DFT results

crystal & space group & system & method & remark & result & lab value \\
\hline
SnSiTe & - & Ge_Si in a sheet, x_Ge = 25% & DFT-PBEsol & - & electronic density of states near the Fermi level (within about 0.4 eV) 0.459 states/eV per atom & - \\
In2GaSbAs2 & No. 156 & - & DFT-PBEsol & - & a-axis lattice constant 4.309 Å; cell parameter along the c axis 10.63 Å; mass per unit volume 5.546 g/cm3; mean NN distance 2.615 Å; min. internuclear distance 2.582 Å & - \\
GeC (germanium carbide) & No. 166 & - & RPBE & - & calculated bandgap 0.65 eV & - \\
HfTiS2Se2 & Pm & sheet, 1 layer & PBE+D3(BJ) & - & electron affinity (EA) 5.45 eV & - \\
PtNi5 & No. 65 & (100) surface, 3.6 Å thick & DFT-PBE & - & mean NN distance 2.417 Å; extent of the slab's atomic coordinates along the surface normal 1.892 Å; min. internuclear distance 2.379 Å & - \\
β-Ge3N4 & P63/m & In substituting for Ge, 1 in 12 & DFT-PBE & - & calculated HOMO-LUMO gap 0.000 eV & - \\
Ga6Te3SeS2 & - & free-standing 2D crystal & DFT-PBEsol & doubtful: the cell and its end members may not have kept one structure & E_mix (reference: Ga2TeSe and Ga2TeS sheets of the same type) -1.603 meV atom⁻¹ & - \\
Rb2CO3 & P63/mcm & (10-11) surface, 6.1 Å film & MS2 & - & ionisation energy 3.21 eV & - \\
Y6GaBCPb & No. 99 & - & DFT-PBE & doubtful: it includes the strain energy of another functional's geometry & Y6GaB2Pb–Y6GaC2Pb mixing energy (P4/mmm endmembers as reference) -3.718 meV atom⁻¹ & - \\
Hf2Ti3N5 & No. 139 & - & DFT-PBEsol & - & electronic density of states near the Fermi level (within about 0.4 eV) 0.384 states/eV per atom & - \\
cubic double perovskite barium zinc tungstate & - & - & DFT (r2SCAN) & - & volume per atom 13.5 A^3/atom & volume 13.37 Å³/atom (diffraction) \\
Rb2ClI & No. 123 & (110) surface, 5.8 Å thick & HSE06@PBE & - & calculated bandgap 4.64 eV & - \\
Cd2Bi2O4BrCl & Pm & - & PBE+D3 & - & CdBiO2Cl–CdBiO2Br mixing energy (P21/m endmembers as reference) 1.211 meV atom⁻¹ & - \\
Ga2AlP3 & P3m1 & (11-20) surface, 5.8 Å film & HSE06@PBE & - & calculated bandgap 1.05 eV & - \\
Fe (iron) & No. 225 & (111) surface, 9.8 Å thick & WC & doubtful & electronic density of states near the Fermi level (within about 0.2 eV) 1.841 states/eV per atom & - \\
AgInI4 & P2/m & - & MACE-MPA-0+D3(BJ) (machine-learned potential) & - & volume per atom 34.0 A^3/atom & - \\